Calculated properties

wurtzite aluminum nitride, +3% biaxial strain in the (0001) plane by PET-OMAD-S (machine-learned potential) → average volume per atom 11 Å^3/atom [experimental value: unstrained AlN (P63mc): volume = 10.43 Å³/atom (diffraction)]
Al₃GaN₄ (P4̄m2), +3% uniaxial strain along [001] by PBE+D4 → average volume per atom 11 Å^3/atom
zinc-blende ZnS (F-43m), +1.6% biaxial strain in the (001) plane by r²SCAN+D3(BJ) → average volume per atom 20 Å^3/atom [experimental value: unstrained ZnS (F-43m): volume = 19.09 Å³/atom (diffraction)]
InTe (Fm-3m), at 2 GPa by GGA-PBEsol → average volume per atom 28 Å^3/atom [experimental value: InTe (Fm-3m) at ambient pressure: volume = 29.22 Å³/atom (diffraction)]
cubic magnesium stannide by DFT-LDA → average volume per atom 25 Å^3/atom [experimental value: volume = 25.80 Å³/atom (diffraction)]
rock-salt TaC (Fm-3m) by PET-OMat-S (machine-learned potential) → average volume per atom 11 Å^3/atom [experimental value: volume = 11.04 Å³/atom (diffraction)]
wurtzite cadmium sulfide (P6₃mc), at 2 GPa by PET-OMat-S (machine-learned potential) → average volume per atom 25 Å^3/atom [experimental value: CdS (P63mc) at ambient pressure: volume = 25.12 Å³/atom (diffraction)]
thallium bismuth sulfide (R3̄m) by PET-OMAD-S (machine-learned potential) → average volume per atom 26 Å^3/atom [experimental value: volume = 26.59 Å³/atom (295 K, diffraction)]
HgF2 (Fm-3m) by GGA-PBEsol → average volume per atom 14 Å^3/atom [experimental value: volume = 14.17 Å³/atom (diffraction)]
calcite-type scandium borate (R3̄c), at 3 GPa by GGA-PBEsol → average volume per atom 10 Å^3/atom [experimental value: ScBO3 (R-3c) at ambient pressure: volume = 9.93 Å³/atom (diffraction)]
germanium-I, -1.5% biaxial strain in the (001) plane by GFN1-xTB (tight binding) → average volume per atom 24 Å^3/atom [experimental value: unstrained Ge (Fd-3m): volume = 22.64 Å³/atom (298 K, diffraction)]
c-boron nitride, -1.5% biaxial strain in the (001) plane by GGA-PBE → average volume per atom 6 Å^3/atom [experimental value: unstrained BN (F-43m): volume = 5.91 Å³/atom (diffraction)]
3C-silicon carbide (F4̄3m) by PBE+D2 → average volume per atom 10 Å^3/atom [experimental value: volume = 10.35 Å³/atom (diffraction)]
Al₂NiRh (P4/mmm) by PET-OMAD-S (machine-learned potential) → average volume per atom 12 Å^3/atom
zinc-blende indium phosphide, -1% biaxial strain in the (111) plane by PW91 → average volume per atom 26 Å^3/atom [experimental value: unstrained InP (F-43m): volume = 25.27 Å³/atom (diffraction)]
cubic diamond (carbon), -0.8% biaxial strain in the (001) plane by GGA-PBE → average volume per atom 6 Å^3/atom [experimental value: unstrained C (Fd-3m): volume = 5.67 Å³/atom (303 K, diffraction)]